First-principles data

TiVMn₂S₈ [P1]; hybrid DFT (HSE06); largest spin moment on one atom: 3.435 μB
NpGa₃ [Pm-3m]; DFT (r2SCAN); largest spin moment on one atom: 3.562 μB [expt.: ordered moment 1.56 μB (polycrystal, for Np, 237Np Mössbauer hyperfine field)]
RbSmO2 [R-3m], +1.5% uniaxial strain along [0001], other dimensions held; hybrid DFT (HSE06); largest spin moment on one atom: 5.005 μB
SrMg₂NiF₈ [P2/m], uud spin arrangement; mTASK; largest spin moment on one atom: 1.853 μB
NiCrF₅ [C2/c]; HSEsol; largest spin moment on one atom: 2.875 μB
MgCd₂Cu₂O₅ [Cm]; hybrid DFT (HSE06) (remark: not the ground state); largest spin moment on one atom: 0.748 μB
Gd₂MoO₂ [I4/mmm]; hybrid DFT (HSE06); largest spin moment on one atom: 6.865 μB
MgV₂S₄ [Fd-3m], moments aligned ↑↑↓↓; DFT-PBEsol; largest spin moment on one atom: 1.640 μB; energy relative to the parallel start: 15.30 meV per V atom; density of states within about 0.4 eV of the Fermi level: 0.805 states/eV per atom